{"formula": "(Sr₀.₁Ca₀.₉)₂CuO₃", "sg": "Immm", "case": "randomly substituted solid solution", "xc": "r2SCAN", "volume [Å³ per atom]": 12.6}
{"formula": "orthorhombic Bi₃IrO₇", "sg": "Cmcm", "xc": "r2SCAN", "volume [Å³ per atom]": 14.0}
{"formula": "Sr3Fe2O5", "sg": "Immm", "xc": "r2SCAN+U", "volume [Å³ per atom]": 14.6}
{"formula": "(In₀.₁₀₄Sc₀.₈₉₆)₂O₃", "sg": "Ia-3", "case": "randomly substituted solid solution", "xc": "r2SCAN", "volume [Å³ per atom]": 12.0}
{"formula": "AlSbAs (89.1% As)", "sg": "F-43m", "case": "randomly substituted solid solution", "xc": "r2SCAN+rVV10", "volume [Å³ per atom]": 23.4}
{"formula": "Ba₃Ta₁.₂₅Nb₃.₇₅O₁₅", "sg": "P4/mbm", "case": "randomly substituted solid solution", "xc": "r2SCAN", "volume [Å³ per atom]": 13.8}
{"formula": "Hf₀.₃₇₅Zr₀.₆₂₅SiO₄", "sg": "I4₁/amd", "case": "randomly substituted solid solution", "xc": "r2SCAN", "volume [Å³ per atom]": 10.9}
{"formula": "Mg0.125Zn0.875SiN2", "sg": "Pna21", "case": "random alloy", "xc": "r2SCAN", "volume [Å³ per atom]": 10.3}
{"formula": "CuAl(Te₀.₃₇₅Se₀.₆₂₅)₂", "sg": "I-42d", "case": "randomly substituted solid solution", "xc": "r2SCAN+rVV10", "volume [Å³ per atom]": 23.4}
{"formula": "hexagonal YMgCu₂", "sg": "P6₃/mmc", "xc": "r2SCAN", "volume [Å³ per atom]": 18.5}
{"formula": "CdZnSe (63.6% Cd)", "sg": "P6₃mc", "case": "randomly substituted solid solution", "xc": "r2SCAN+rVV10", "volume [Å³ per atom]": 26.1}
{"formula": "monoclinic AsS₂", "sg": "P2₁", "xc": "r2SCAN+rVV10", "volume [Å³ per atom]": 22.7}
{"formula": "akimotoite (MgSiO₃)", "sg": "R-3", "xc": "r2SCAN", "volume [Å³ per atom]": 8.8, "measured": "volume = 8.75 Å³/atom (diffraction)"}
{"formula": "Nb₂Ga₀.₂₅Sn₀.₇₅C", "sg": "P6₃/mmc", "case": "randomly substituted solid solution", "xc": "r2SCAN", "volume [Å³ per atom]": 15.5}
{"formula": "CuAl₀.₃₇₅Ga₀.₆₂₅S₂", "sg": "I-42d", "case": "randomly substituted solid solution", "xc": "r2SCAN", "volume [Å³ per atom]": 18.5}
{"formula": "La(Cu₀.₇₅Rh₀.₂₅)₂Si₂", "sg": "I4/mmm", "case": "randomly substituted solid solution", "xc": "r2SCAN", "volume [Å³ per atom]": 17.2}